Computed values

TiSeS (P63mc, #186)
functional: r²SCAN+rVV10
mean atomic volume: 21 A^3/atom

RaAc11Sb4Te8 (P-3m1, #164)
functional: r²SCAN+rVV10
mean atomic volume: 38 A^3/atom

CoNi (P4/nmm, #129)
functional: r2SCAN meta-GGA
mean atomic volume: 11 A^3/atom

cristobalite-type boron arsenate (I-4, #82)
functional: r2SCAN meta-GGA
mean atomic volume: 11 A^3/atom
measured: volume = 11.26 Å³/atom (diffraction)

Na2ZnSiSe3S (P1, #1)
functional: r²SCAN+rVV10
mean atomic volume: 24 A^3/atom

NaSiBO4 (I-4)
functional: r²SCAN+rVV10
mean atomic volume: 11 A^3/atom
measured: NaSiBO4 (P63): volume = 10.25 Å³/atom (diffraction)

Ta(SeO3)F3 (P3, #143)
functional: r²SCAN+rVV10
mean atomic volume: 14 A^3/atom

LuCdAsSe (Pnma, #62)
functional: r²SCAN+rVV10
mean atomic volume: 24 A^3/atom

Lu2MgZrN4 (I4/mmm, #139)
functional: r2SCAN meta-GGA
mean atomic volume: 12 A^3/atom

ThSnNTe2 (P4/nmm, #129)
functional: r²SCAN+rVV10
mean atomic volume: 26 A^3/atom

K3Ge13Si4 (Fd-3m, #227)
functional: r2SCAN meta-GGA
mean atomic volume: 23 A^3/atom

Bi2OS2 (P4/nmm, #129)
functional: r²SCAN+D4
mean atomic volume: 22 A^3/atom

PdCuAu3 (C2/m, #12)
functional: r2SCAN meta-GGA
mean atomic volume: 16 A^3/atom

ditantalum pentoxide (Cmmm, #65)
functional: r²SCAN+rVV10
mean atomic volume: 16 A^3/atom
measured: Ta2O5 (Pmmm): volume = 12.73 Å³/atom (diffraction)

Li4Zn2InSbS8 (P222)
functional: r²SCAN+rVV10
mean atomic volume: 21 A^3/atom

Y4SbTe4 (I4/m, #87)
functional: r2SCAN meta-GGA
mean atomic volume: 33 A^3/atom

NiPtO3 (P21/c, #14)
functional: r²SCAN+U
mean atomic volume: 10 A^3/atom

Pt3Sn5 (I4/m)
functional: r2SCAN meta-GGA
mean atomic volume: 22 A^3/atom

Al3VO6 (C2/c, #15)
functional: r²SCAN+U
mean atomic volume: 10 A^3/atom

InZrN2 (R-3m, #166), no spin
functional: r2SCAN meta-GGA
mean atomic volume: 15 A^3/atom

CsSeS (C2/c)
functional: r²SCAN+rVV10
mean atomic volume: 36 A^3/atom

EuIn16HfAs6Se36 (P1, #1)
functional: r²SCAN+rVV10
mean atomic volume: 27 A^3/atom

KGe3P3 (C2/m, #12)
functional: r²SCAN+rVV10
mean atomic volume: 24 A^3/atom

Ba3Sr3Mn4Cr2O18 (P321, #150)
functional: r2SCAN meta-GGA
mean atomic volume: 13 A^3/atom

TiTa4N5 (P63/mmc, #194)
functional: r2SCAN meta-GGA
mean atomic volume: 10 A^3/atom

GaB4As5 (C2, #5)
functional: r²SCAN+rVV10
mean atomic volume: 15 A^3/atom

Ta3SiB4 (Pmmm)
functional: DFT (PBEsol)
mean atomic volume: 10 A^3/atom

NaSr23MnW7N32 (Cm)
functional: r²SCANh
mean atomic volume: 19 A^3/atom

NbSe2Br2 (C2/m, #12)
functional: r²SCAN+D4
mean atomic volume: 26 A^3/atom
measured: volume = 25.58 Å³/atom (293 K, diffraction)

RbCuMo2O8 (P-3, #147)
functional: r2SCAN meta-GGA
mean atomic volume: 16 A^3/atom

MgNb2Ir2Zn3 (I-42d, #122)
functional: r2SCAN meta-GGA
mean atomic volume: 15 A^3/atom

CsCu6O8 (Pmmm, #47)
functional: r2SCAN meta-GGA
mean atomic volume: 15 A^3/atom